crystal  space group  system  theory  atomic volume [Å³/atom]  experiment
hexagonal CuCaP  P6_3/mmc  (0001) in-plane biaxial strain of -1%  r2SCAN  18  -
NaCl-type gallium telluride  -  -  r2SCAN  25  GaTe (C2/m): volume = 29.94 Å³/atom (diffraction)
trigonal SnSbCl  P3m1  -  PBE  32  -
ZrMoO5  Pm  -2% biaxial strain in the (010) plane  PBEsol  13  -
alpha-tin  Fd-3m  at 2 gigapascals  PBE  35  Sn (Fd-3m) at ambient pressure: volume = 34.19 Å³/atom (diffraction)